* CoPS (space group #31): DFT (r2SCAN) formation energy per atom -0.61 eV/atom
* O3W (space group #9): DFT (r2SCAN) (remark: without LO-TO splitting) highest phonon wavenumber at q = 0 (without LO–TO splitting) 1005 cm-1
* Rb2Cu2TiSe4 (space group Ibam): r2SCAN+rVV10 formation energy per atom -1.08 eV/atom
* AlCr2Nb (space group #131): DFT (PBEsol) average volume per atom 13.6 Å³/atom
* LaRh6CuGa9 (space group I4mm): a learned potential, at 300 K with vibrations, on a structure that the potential relaxed and DFT didn't MLIP atomic volume at 300 K with phonon contributions 15.21 Å³/atom
* SnNb2O6 (space group C2/c): DFT (r2SCAN) average volume per atom 13.0 Å³/atom; vs measured: volume 12.87 Å³/atom (diffraction)
* KGa3 (space group I-4m2): DFT (r2SCAN) net spin moment 0.00 Bohr magnetons per atom
* chalcopyrite MgN2Si (space group #122): DFT (r2SCAN) electron band mass 0.43 m_0
* NaSnBr3 (space group R3c): an optimally tuned hybrid with spin-orbit coupling calculated band-gap energy 3.80 eV
* Ag3Br2Cl4Ga (space group #157): hybrid DFT (HSE06) calculated band-gap energy 3.34 eV
* CdCl5Cs3 (space group #140): r2SCAN+rVV10 ρ_calc 3.69 g/cc, decomposition energy ΔE_d (compound minus competing phases) 28 meV per atom, cohesion energy 3.19 eV/atom
* PTeCl9 (space group Ima2): r2SCAN+D4 average volume per atom 28.2 Å³/atom; vs measured: volume 28.65 Å³/atom (diffraction)
* FHY (space group #166): r2SCAN+rVV10, from the optical spectrum conduction-electron plasma energy 1.88 eV
* PRhTi (space group #62): DFT (r2SCAN) net spin moment 0.00 Bohr magnetons per atom
* F6Na3Tl (space group #146): HSE06, on the structure from r2SCAN, of the electrons alone, at long wavelengths refractive index n (HSE06) 1.417, optical birefringence from the HSE06 hybrid functional 0.008
* N2PaSr (space group #166): DFT (r2SCAN) formation energy per atom -1.54 eV/atom
* Cl10K7Na3 (space group #166): DFT (r2SCAN) ρ_calc 2.05 g/cc, decomposition energy ΔE_d (compound minus competing phases) 16 meV per atom, cohesion energy 3.29 eV/atom; vs measured: Na0.3K0.7Cl (alloy, Fm-3m): density 2.0117 g/cm³ (directly measured bulk density, includes Schottky defects)
* Cu3STe2 (space group #38): DFT (PBEsol) formation energy per atom -0.08 eV/atom
* P3Pd9Sb2Sr (space group #189): DFT (r2SCAN) highest zone-centre vibrational wavenumber excluding the longitudinal-optical (LO) shift 286 cm-1, frequency of the lowest-lying optical mode 26 cm-1, frequency ω for in-phase motion of strontium and its periodic copies 119 cm-1
* Cs2S2O3·H2O (space group #12): r2SCAN+rVV10 ε(0) 6.0
* BrClZr2 (space group #160): r2SCAN+rVV10 formation energy per atom -1.38 eV/atom
* AgGe2SbTe4 (space group #166): r2SCAN+rVV10 net spin moment 0.00 Bohr magnetons per atom
* Ca3Se4Sn (space group #123): r2SCAN+rVV10 average volume per atom 26.2 Å³/atom
* CaSn2 (space group #164): DFT (r2SCAN) net spin moment 0.00 Bohr magnetons per atom
* Ga3InO6 (space group #8): r2SCAN+rVV10 (remark: without LO-TO splitting) highest phonon wavenumber at q = 0 (without LO–TO splitting) 745 cm-1
* LiZn5 (space group #65): DFT (r2SCAN) net spin moment 0.00 Bohr magnetons per atom
* (210)-oriented BiNb6Sn surface (space group #200): DFT (PBEsol) vacuum work function 4.17 eV
* RbN3 (space group Cmcm): an optimally tuned hybrid (PBE-based) tuned short-range Hartree–Fock exchange fraction 42.4 %, WF spread Ω for the orbital used to tune the hybrid 2.50 Å²
* AuNa (space group #63): DFT (r2SCAN) net spin moment 0.00 Bohr magnetons per atom
* B4Zr3 (space group #71): PBEsol, at 300 K with vibrations mean atomic volume at T = 300 K from the PBEsol functional with lattice vibrations 11.94 Å³/atom
* Ge2Se3Tl2 (space group #166): DFT (r2SCAN) formation energy per atom -0.26 eV/atom
* N3NbTi2 (space group #194): linear response in r2SCAN electron-phonon coupling constant λ 0.56